{"compound": "ScTaS₄", "space_group": "P2", "method": "r2SCAN", "magnetization M [μB/atom]": 0.00}
{"compound": "LaY2B6C3", "space_group": "R-3m", "method": "r2SCAN", "magnetization M [μB/atom]": 0.00}
{"compound": "InTa₂S₄", "space_group": "R-3m", "method": "r²SCAN+rVV10, from the Fermi surface", "average plasma frequency [eV]": 3.39}
{"compound": "Mg2ZnN2", "space_group": "P-3m1", "method": "r2SCAN", "cell volume per atom [Å^3/atom]": 11.2}
{"compound": "Na₂Ca(O₂)₂", "space_group": "C2/m", "method": "r²SCAN+rVV10", "E_f [eV/atom]": -1.61}
{"compound": "2H-MoSe2", "space_group": "P63/mmc", "method": "r²SCAN+D4, averaged at 300 K", "avg. mh* [mₑ]": 0.94, "experiment": "MoSe2 (P63/mmc): hole mass = 0.6 m_e (monolayer, 80 K, micro-ARPES)"}
{"compound": "SrBeO₂", "space_group": "R-3c", "method": "r2SCAN", "magnetization M [μB/atom]": 0.00}
{"compound": "ScAlCO", "space_group": "P63mc", "method": "r2SCAN", "εs": 19.2}